Ag₂NbTa (P4/mmm) / PBE / volume per atom 17.7 Å³/atom
AuScGe (P6₃mc), -4.5% (0001) biaxial strain / r2SCAN / volume per atom 17.8 Å³/atom [lab value: unstrained AuScGe (P63mc): volume = 18.34 Å³/atom (diffraction)]
GaP, using the AlP cell parameters / GW (G₀W₀@PBE) / calculated Eg (direct) 2.623 eV [lab value: unstrained GaP (F-43m): smallest direct gap = 2.76 eV (300 K)]
GaScN₂ (R-3m), +1% (0001) biaxial strain / PBEsol / transverse wave speed cT in a polycrystalline solid 4.116 km s⁻¹ / θD from elastic constants 626.3 K
delafossite AlCuO₂ (R-3m) / PBEsol+D3 / second-order elastic constant C33 593.9 GPa / second-order elastic constant C44 22.99 GPa / polycrystalline Poisson's ratio ν (Hill average) 0.328 / polycrystalline longitudinal sound velocity 7.371 km s⁻¹ / transverse wave speed cT in a polycrystalline solid 3.733 km s⁻¹ / θD from elastic constants 582.2 K
cubic AgCs₂SbCl₆, pressurized to 2 GPa / PBEsol / volume per atom 27.9 Å³/atom [lab value: AgCs2SbCl6 (Fm-3m) at ambient pressure: volume = 30.32 Å³/atom (213 K, diffraction)]
CdTe, uniaxial [001] strain of +1.5% / PBEsol / polycrystalline Poisson's ratio ν (Hill average) 0.346 / polycrystalline longitudinal sound velocity 3.220 km s⁻¹ / transverse wave speed cT in a polycrystalline solid 1.561 km s⁻¹ / θD from elastic constants 160.5 K [lab value: unstrained CdTe (sphalerite, F-43m): Debye temperature = 158 K (best fit to thermal property data); unstrained CdTe (zincblende, F-43m): Poisson's ratio = 0.41, longitudinal speed of sound = 3.35 km/s, transverse speed of sound = 1.7 km/s (300 K)]
In₄Sb₃N (P-43m) / PBEsol / polycrystalline longitudinal sound velocity 3.276 km s⁻¹ / transverse wave speed cT in a polycrystalline solid 1.185 km s⁻¹ / θD from elastic constants 130.8 K